- hcp copper (P6$_3$/mmc, No. 194): PBE+D3(BJ) average volume per atom 11.5 Å^3/atom; vs measured: Cu (Fm-3m): volume 11.49 Å³/atom (180 K, diffraction)
- Al2PSb (R3m), +1.6% biaxial strain in the (0001) plane, other dimensions held: PET-MAD-S 1.6 (machine-learned potential) strain energy per atom 5.713 meV per atom, average in-plane stress (tensile positive) 2.224 GPa
- GaBAsSb (P3m1, No. 156): PBEsol average volume per atom 19.9 Å^3/atom
- wurtzite cadmium sulphide (P6$_3$mc, No. 186), [11$\bar{2}$0]–[0001] shear strain: +2.25%: PBE+D3(BJ) (remark: without LO-TO splitting) ω$_{max}$(Γ) 292 cm-1; vs measured: CdS (F-43m): highest zone-centre phonon 246 cm⁻¹ (film, 4.1 nm, 100 K, in situ resonant Raman)
- BiSbI (Cm): PET-OMAD-S+D3(BJ) (machine-learned potential) ΔE$_f$ -0.29 eV/atom
- HfSn$_2$S$_6$, atomically thin sheet: PBEsol ΔE$_f$ -0.78 eV/atom
- 19H-SiC (P3m1), +2.4% biaxial strain in the (0001) plane, other dimensions held: HSE06@PBE calculated bandgap energy 2.77 eV; vs measured: unstrained SiC (α, P63mc): band gap 2.99 eV (300 K)
- Gd$_3$CuSnS$_7$ (P6$_3$, No. 173): PBE+U a 9.873 Å, c-axis length 6.288 Å; vs measured: a = 9.8 Å (hexagonal)
- LiBiV2O7 (C2), +1.6% uniaxial strain along [001]: B3LYP calculated bandgap energy 3.85 eV
- MoSeS (molybdenum sulfide selenide) (P$\bar{3}$m1, No. 164): LDA (remark: doubtful: it includes the strain energy of another functional's geometry) ΔE$_f$ -0.90 eV/atom
- NaLiBa6N2 (P-6m2), +1% biaxial strain in the (0001) plane: MACE-MPA-0 (machine-learned potential) average volume per atom 43.9 Å^3/atom
- TiMo$_2$ReTe$_8$ (P$\bar{6}$m2, No. 187): rev-vdW-DF2 calculated bandgap energy 0.00 eV
- PtNi$_4$Al$_5$ (P4/mmm, No. 123): rev-vdW-DF2 ΔE$_f$ -0.72 eV/atom
- paraelectric LiNbO3 (R-3c): LDA ΔE$_f$ -2.93 eV/atom; vs measured: LiNbO3 (R3c): formation enthalpy -1338 kJ/mol
- ScAl$_7$N$_8$ (Cm, No. 8): r2SCAN (remark: doubtful: it includes the strain energy of another functional's geometry) ΔE$_f$ -1.68 eV/atom
- InGaSe$_2$ (R3m, No. 160): PBEsol+D3(BJ) average volume per atom 25.0 Å^3/atom